TlTiO(PO4) (Pna21): theory against experiment

Density
- calculated, r2SCAN: 5.42 g/cm³
- expt.: 5.41 g/cm³ (single crystal)

Volume
- calculated, r2SCANh: 13.81 Å³/atom
- calculated, B3LYP: 14.34 Å³/atom
- calculated, HSEsol: 13.57 Å³/atom
- calculated, PBE0: 13.95 Å³/atom
- calculated, LDA: 13.36 Å³/atom
- calculated, RPBE: 15 Å³/atom
- calculated, r2SCAN: 13.9 Å³/atom
- calculated, r2SCAN+rVV10: 13.71 Å³/atom
- calculated, r2SCAN+D4: 14.03 Å³/atom
- calculated, PBE: 14.42 Å³/atom
- calculated, HSE06: 13.96 Å³/atom
- calculated, PBEsol: 13.84 Å³/atom
- calculated, BLYP: 14.85 Å³/atom
- calculated, revPBE: 14.85 Å³/atom
- expt.: 13.72 Å³/atom (293 K, diffraction)